Computed values

3R-MoS2 (space group R3m), +1% uniaxial strain along [0001] by GFN1-xTB (tight binding) (remark: doubtful: it relaxed to a cell whose proportions differ from the given one's by over 8%) → mean atomic volume 18.0 Å3/atom; vs experiment: unstrained MoS2 (R3m): volume = 17.73 Å³/atom (diffraction)
hafnium zirconium titanium nitride HfZrTiN₃ (space group P3m1, No. 156), +3% biaxial (0001) strain at constant perpendicular cell length by PET-OMAD-S (machine-learned potential) → E(ε) − E(0) 31.69 meV/atom, half-trace of the in-plane stress tensor (compression negative) 14.74 GPa
F₂GeI₂Sn (space group R3̄m, No. 166) by rev-vdW-DF2 → direction-averaged hole mass mh (harmonic mean) 0.501 m₀
hafnium zirconium selenide HfZrSe₄ (space group R3̄m, No. 166), (0001) plane strained biaxially by +3% by DFT (PBE) → near-Fermi-level density of states (DOS, window half-width ≈ 0.2 eV) 0.258 states/eV per atom